Calculated properties

ordered Ga<sub>0.5</sub>Al<sub>0.5</sub>Sb (R3m, no. 160), Zn<sub>Al</sub> defect, 1 out of 7 by PBE -> lattice constant a 4.388 Å, lattice constant c 21.55 Å, mean distance from the doped site to its 4 nearest neighbours 2.650 Å, change in volume per atom -0.507 %
SiO<sub>2</sub> (silica) (C2, no. 5), Al<sub>Si</sub> defect (site 3 of 4), 12.5% Al-doped by PBEsol -> lattice constant a 7.726 Å, lattice constant b 12.05 Å, lattice constant c 4.948 Å, mean distance from the doped site to its 4 nearest neighbours 1.744 Å, change in volume per atom 2.275 %
Sr<sub>2</sub>NCl (strontium nitride chloride) (R-3m, no. 166) by PBE -> lattice constant a 3.913 Å, lattice constant c 21.33 Å; vs expt.: a = 3.889, c = 20.898 Å (powder diffraction)
Pt<sub>4</sub>S<sub>3</sub>Se<sub>4</sub>Te (Pm, no. 6) by PBE+D3(BJ) -> lattice constant a 6.467 Å, lattice constant b 3.736 Å, lattice constant c 9.607 Å, density 9.444 g/cm³, mean distance to the nearest neighbour 2.468 Å, β of the conventional cell 90.60 °
C54-titanium disilicide by LDA -> lattice constant a 4.737 Å, lattice constant b 8.140 Å, lattice constant c 8.448 Å, density 4.243 g/cm³, mean distance to the nearest neighbour 2.510 Å, shortest distance between two atoms 2.505 Å; vs expt.: a = 4.8, b = 8.268, c = 8.552 Å (diffraction, on the paper's own axes), density = 3.9 g/cm³ (orthorhombic)
BN (boron nitride) (F-43m, no. 216) by PBEsol -> lattice constant a 3.607 Å, density 3.512 g/cm³, mean distance to the nearest neighbour 1.562 Å, shortest distance between two atoms 1.562 Å; vs expt.: a = 3.616 Å (cubic, 300 K), density = 3.48 g/cm³ (cubic, theoretical full density)
trigonal tellurium, Se<sub>Te</sub> defect, 1 out of 27 by PBEsol -> lattice constant a 4.309 Å, lattice constant c 5.930 Å, mean distance from the doped site to its 2 nearest neighbours 2.700 Å, change in volume per atom -0.897 %
TaSiC<sub>2</sub> (P3m1, no. 156), P<sub>C</sub> defect (next to 3 Si and 1 Ta), 6.25% P-doped by PBEsol -> lattice constant a 3.231 Å, lattice constant c 11.06 Å, mean distance from the doped site to its 4 nearest neighbours 2.279 Å, change in volume per atom 2.726 %
Cd<sub>2</sub>ZnTe<sub>3</sub> (Cm, no. 8), Ag<sub>Cd</sub> defect, 1 out of 10 by r2SCAN -> lattice constant a 7.809 Å, lattice constant b 13.58 Å, lattice constant c 4.482 Å, mean distance from the doped site to its 4 nearest neighbours 2.770 Å, change in volume per atom -0.894 %
Sb<sub>2</sub>Te<sub>3</sub> (antimony(III) telluride), Br<sub>Te</sub> defect (3-fold site) in a sheet, 1 out of 21 by r2SCAN -> lattice constant a 4.332 Å, height between the outermost atoms 7.319 Å, mean distance from the doped site to its 3 nearest neighbours 3.123 Å, change in area per atom 1.765 %
TiO (titanium monoxide) (P-6m2, no. 187) by PBEsol -> lattice constant a 2.790 Å, lattice constant c 2.796 Å, density 5.626 g/cm³, mean distance to the nearest neighbour 2.133 Å, shortest distance between two atoms 2.133 Å; vs expt.: TiO (cubic, Fm-3m): density = 4.93 g/cm³
ThAu (Cmcm, no. 63), +1.5% biaxial strain in the (001) plane by PBEsol -> lattice constant a 3.839 Å, lattice constant b 11.88 Å, lattice constant c 4.454 Å
ordered Sn<sub>0.25</sub>Ge<sub>0.125</sub>Si<sub>0.625</sub> (Pm, no. 6), In<sub>Ge</sub> defect, 1 out of 4 by PBE -> lattice constant a 5.840 Å, lattice constant b 4.107 Å, lattice constant c 8.224 Å, mean distance from the doped site to its 4 nearest neighbours 2.628 Å, change in volume per atom 1.323 %
TiHfCN (R3m, no. 160), Zr<sub>Hf</sub> defect (next to 6 N), 12.5% Zr-doped by PBEsol -> lattice constant a 3.132 Å, lattice constant c 30.38 Å, mean distance from the doped site to its 6 nearest neighbours 2.240 Å, change in volume per atom 0.222 %
Pt<sub>6</sub>TiSi<sub>2</sub> (P3, no. 143), As<sub>Si</sub> defect (site 1 of 2), 1 out of 6 by PBEsol -> lattice constant a 6.753 Å, lattice constant c 3.389 Å, mean distance from the doped site to its 9 nearest neighbours 2.684 Å, change in volume per atom 1.001 %
zeta′-Au<sub>5</sub>Sn by r2SCAN -> lattice constant a 5.117 Å, lattice constant c 14.62 Å; vs expt.: a = 5.092, c = 14.333 Å (diffraction)
InAlPBi (Cm, no. 8) by PBE -> lattice constant a 7.592 Å, lattice constant b 4.383 Å, lattice constant c 7.561 Å, density 5.348 g/cm³, mean distance to the nearest neighbour 2.532 Å, mean distance from P to its 4 nearest neighbours 2.583 Å
Mg<sub>5</sub>ZnO<sub>6</sub> (P2/m, no. 10), N<sub>O</sub> defect (site 3 of 4), 8.33% N-doped by PBE -> lattice constant a 5.232 Å, lattice constant b 3.012 Å, lattice constant c 7.427 Å, mean distance from the doped site to its 6 nearest neighbours 2.136 Å, change in volume per atom 0.721 %
wurtzite GaN (P63mc), under +0.75% of biaxial strain in the (0001) plane by PBE -> lattice constant a 3.243 Å, lattice constant c 5.226 Å; vs expt.: unstrained GaN (hexagonal, P63mc): a = 3.189, c = 5.185 Å
ordered In<sub>0.5</sub>Ga<sub>0.5</sub> (Pm-3m, no. 221) by PBEsol -> lattice constant a 3.531 Å
Co (Fm-3m), Ni substituting for Co, 6.25% Ni by PBEsol -> lattice constant a 3.461 Å, mean distance from the doped site to its 12 nearest neighbours 2.450 Å, change in volume per atom -0.159 %
AlIn3P4 (P-43m) by r2SCAN -> lattice constant a 5.794 Å
PdPb<sub>2</sub> (I4/mcm, no. 140) by PBEsol -> lattice constant a 6.870 Å, lattice constant c 5.814 Å, density 12.61 g/cm³, mean distance to the nearest neighbour 2.939 Å, shortest distance between two atoms 2.907 Å; vs expt.: a = 6.835, c = 5.821 Å (Fe2B type)
ordered W<sub>0.5</sub>Mo<sub>0.5</sub>Te<sub>2</sub> (P-6m2, no. 187), As<sub>Te</sub> defect (next to 3 Mo), 1 out of 16 by rev-vdW-DF2 -> lattice constant a 3.531 Å, lattice constant c 13.81 Å, mean distance from the doped site to its 3 nearest neighbours 2.550 Å, change in volume per atom -2.081 %